Simulation summary

When FrNa<sub>2</sub>Bi (Pmmn, No. 59) is calculated with PBEsol, the θ<sub>D</sub> from the mean sound velocity is 106.2 K.
We ran PBEsol+DMFT on Pd<sub>6</sub>AuZn (P4/mmm, No. 123) and found that its largest paramagnetic-state d-shell local moment at long times is 0.087 μ_B and its largest instantaneous d-shell magnetic moment is 0.667 μ_B.
When the (11-20) surface of Rb2LiCoCl6 (P-3m1) (13.7 Å film) is calculated with vdW-DF3-opt2, the computed band gap is 0.9 eV.
We ran HSE06 on In7As3Sb4 (R3m) and found that its enthalpy of formation is -0.3 eV/atom.
We ran PBEsol on platinum incorporated on the iridium sublattice in IrAl<sub>3</sub> (P4<sub>2</sub>/mnm, No. 136) (substitution level 1/8) and found that its substitution energy is 0.3 eV.
We ran HSE06 on RuRhPtAl<sub>3</sub> (Amm2, No. 38) and found that its density of states within about 0.2 eV of the Fermi energy is 0.152 states/eV per atom.
When Hf<sub>3</sub>Pd<sub>4</sub> (R-3, No. 148) is calculated with SG4, the density of states within about 0.4 eV of the Fermi energy is 0.644 states/eV per atom.
We ran HSE03 on a neutral Ga vacancy in Sc2CoGa (P4/mmm) (32-atom cell) and found that its density of states within about 0.4 eV of the Fermi energy is 0.387 states/eV per atom, its spin polarization P close to the Fermi level is 20.01 %, its total magnetization of the cell is 7.506 μ_B and its maximum spin magnetic moment on a single atom is 1.766 μ_B.
When the (110) surface of InTeS (P21/c) (8.4 Å film) is calculated with PBEsol+D3(BJ), the vacuum work function is 5.1 eV.
When HfTi<sub>3</sub>Al<sub>2</sub> (P-3m1, No. 164) is calculated with PET-MAD-S 1.6 (machine-learned potential), the elastic stiffness c44 is 63.50 GPa and the Poisson's ratio from the Hill-averaged bulk and shear moduli is 0.262.
We ran HSE06 on lithium incorporated on the tungsten sublattice in hexagonal WSi<sub>2</sub> (P6<sub>2</sub>22, No. 180) (substitution level 1/9) (remark: doubtful: it includes the strain energy of another functional's geometry) and found that its substitution energy is 1.7 eV.
We ran TM on a neutral C interstitial in TaRhP (P31m) (27-atom cell) (remark: doubtful: the average over energy may be far from the value at the Fermi level itself, and can even change the other way) and found that its density of states within about 0.4 eV of the Fermi energy is 0.446 states/eV per atom.
When antimony incorporated on the arsenic sublattice (site 1 of 2) in a sheet of As<sub>3</sub>Se<sub>4</sub> (substitution level 1/12) is calculated with r²SCAN, the vacuum work function is 4.5 eV.
When the Ge<sub>2</sub>C(100) surface (I-4m2, No. 119) (7.0 Å slab) is calculated with optPBE-vdW, the density of states within about 0.2 eV of the Fermi energy is 0.233 states/eV per atom.
When the Sc<sub>3</sub>FeGa<sub>3</sub>Sn<sub>2</sub>(10-10) surface (P-62m, No. 189) (18.0 Å slab) is calculated with r2SCAN+rVV10, the surface energy γ is 1.2 J m⁻².
We ran PBEsol on the (100) surface of PtZn3 (I4/mmm) (7.5 Å film) (remark: doubtful) and found that its density of states within about 0.2 eV of the Fermi energy is 0.254 states/eV per atom.
We ran r²SCAN on the GdO<sub>2</sub>(010) surface (C2/m, No. 12) (5.8 Å slab) and found that its net magnetization is 2.3 μB/atom.
We ran r2SCAN+SOC on the neutral nitrogen interstitial in TaNbC<sub>2</sub> (P-6m2, No. 187) (32 atoms/cell) and found that its density of states within about 0.4 eV of the Fermi energy is 0.328 states/eV per atom.
When CdIn<sub>2</sub>SnP<sub>4</sub> (I-42m, No. 121) is calculated with PBEsol+D3(BJ), the enthalpy of formation is -0.1 eV/atom.
When the neutral copper interstitial in MoBr<sub>3</sub> (Pmmn, No. 59) (32 atoms/cell) is calculated with mBEEF (remark: doubtful: the moment doesn't fit the electron count, so bands are partly filled on this k-mesh), the total magnetization of the cell is 0.772 μ_B and the maximum spin magnetic moment on a single atom is 2.247 μ_B.
We ran r²SCAN on B substituting for C in Ge3SiC (C2/m) (1 in 6) and found that its a-axis length is 12.08 Å, its unit-cell edge length b is 3.645 Å, its unit-cell edge length c is 9.129 Å, its average distance from the dopant site to its nearest neighbor is 1.619 Å and its relative variation of the volume per atom is 0.474 %.
When Li<sub>2</sub>ScInTe<sub>4</sub> (Fdd2, No. 43) is calculated with HSE06, the In–neighbour distance averaged over the 6 closest atoms is 2.981 Å.
When the (001) surface of Na2Li2HfO4 (C2/m) (6.1 Å film) is calculated with HSE06, the ionization potential (IP) is 5.1 eV.
When a neutral selenium vacancy (site 2 of 5) in Hf<sub>4</sub>TaSe<sub>10</sub> (P-3m1, No. 164) (45 atoms/cell) is calculated with HSE06+D3(BJ), the density of states within about 0.4 eV of the Fermi energy is 0.282 states/eV per atom.
When the Co<sub>3</sub>PdNi(001) surface (Cmcm, No. 63) (8.1 Å slab) is calculated with r²SCAN, the mean NN distance is 2.407 Å, the separation of the film's two opposite outermost atomic planes is 6.606 Å and the minimum distance between any two atoms is 2.357 Å.
When the BaPd<sub>2</sub>SnSb(010) surface (P2<sub>1</sub>/m, No. 11) (9.3 Å slab) is calculated with BEEF-vdW, the vacuum work function is 4.0 eV.
We ran rev-vdW-DF2 on LaOAt (P4/nmm) and found that its enthalpy of formation is -2.9 eV/atom.
We ran PBEsol+SOC on the Rb<sub>2</sub>PuCl<sub>6</sub>(10-10) surface (P-3m1, No. 164) (12.5 Å slab) and found that its computed band gap is 0.3 eV.
When K3Ir2O6 (R-3) is calculated with r²SCAN, the a-axis length is 10.81 Å and the unit-cell edge length c is 10.59 Å. Experiment gives it a = 10.82, c = 10.542 Å (290 K, diffraction).
We ran OFR2 on silver incorporated on the iridium sublattice (site 3 of 3) in W<sub>2</sub>Ru<sub>3</sub>Ir<sub>3</sub> (Pm, No. 6) (substitution level 1/12) and found that its density of states within about 0.4 eV of the Fermi energy is 0.542 states/eV per atom.
When the (100) surface of Pb4SnS5 (C2/m) (12.0 Å film) is calculated with HSE06, the mean NN distance is 2.714 Å, the separation of the film's two opposite outermost atomic planes is 10.87 Å and the minimum distance between any two atoms is 2.552 Å.
When lithium incorporated on the gold sublattice in Ba<sub>5</sub>Au<sub>2</sub>Ga (Fmmm, No. 69) (substitution level 1/8) is calculated with PBEsol, the density of states within about 0.4 eV of the Fermi energy is 1.050 states/eV per atom.